Calculated properties

* YbBrF (P4/nmm): r2SCAN mean atomic volume 20.5 Å3/atom
* CrMnLi2O4 (No. 2): r2SCAN+U mass per unit volume 4.29 g/cc
* IrSe2Br (Pnma): r2SCAN+D4 magnetic moment 0.00 μB per atom
* Tl2MnSnTe4 (I-42m): r2SCAN+rVV10 largest site-resolved magnetic moment 4.39 μ_B, μ_0M 0.00 T, min(E_non-FM) − E_FM -17 meV per magnetic atom
* calcium zirconium borate (No. 167): HSE06 calculated band-gap energy 6.31 eV
* silver bismuth tungstate (No. 82): r2SCAN clamped-ion permittivity ε_∞ computed with the r2SCAN functional 4.86
* MgCoNi5Ge (Immm): r2SCAN mean atomic volume 11.4 Å3/atom
* Cr3S8 (No. 148): r2SCAN mass per unit volume 3.56 g/cc, energy relative to the most stable decomposition products 63 meV atom⁻¹, cohesive energy of the solid 3.75 eV/atom
* CrMn3O8 (No. 10): r2SCAN+U formation enthalpy -1.89 eV/atom
* Y2O2BrCl (Pmma): PBE mean atomic volume 22.2 Å3/atom
* ZnSrSb2 (No. 44): r2SCAN formation enthalpy -0.68 eV/atom
* Mn2CoF6 (No. 10): the learned potential PET-OMATPES, at its own relaxed structure and not DFT's V_0 (MLIP-relaxed structure) 12.27 Å3/atom, formation energy ΔE_f with structures relaxed and evaluated by a machine-learned interatomic potential -2.654 eV/atom, MLIP energy above competing phases (MLIP-relaxed structures) 56 meV atom⁻¹
* Fe2BiLiO6 (No. 43): r2SCAN+U mass per unit volume 5.97 g/cc
* CrTiSc2C4 (No. 71), no spin: r2SCAN bulk modulus B 208 GPa
* BaScBO6C (No. 11): r2SCAN bulk modulus B 85 GPa
* Fe2Ca3O5Cl2 (No. 139): r2SCAN+U mass per unit volume 3.67 g/cc, energy relative to the most stable decomposition products 20 meV atom⁻¹
* BaBi2Sb (P-3m1): optB86b-vdW formation enthalpy -0.53 eV/atom
* Pb2OI2 (No. 72): r2SCAN+rVV10 mean atomic volume 31.7 Å3/atom
* Al2TeO6 (No. 162): r2SCAN calculated band-gap energy 2.49 eV
* promethium trihydride (No. 225): r2SCAN (remark: 4f moments left out) magnetic moment 0.00 μB per atom
* cubic potassium hexafluorosilicate: G0W0@r2SCAN lowest direct QP gap from one-shot GW starting from r2SCAN 12.97 eV, ΔE_g (direct minus fundamental, G0W0 from r²SCAN) 0.00 eV; vs lab value: optical gap 9.6 eV (powder, 7.3 K, exciton peak in synchrotron VUV luminescence excitation spectrum)
* CuLa2CsSe6 (No. 15): r2SCAN+rVV10 magnetic moment 0.00 μB per atom
* BeLiRbF4 (No. 33): PBE0 formation enthalpy -3.24 eV/atom
* Li2SiN2 (No. 122): HSE06 calculated band-gap energy 5.80 eV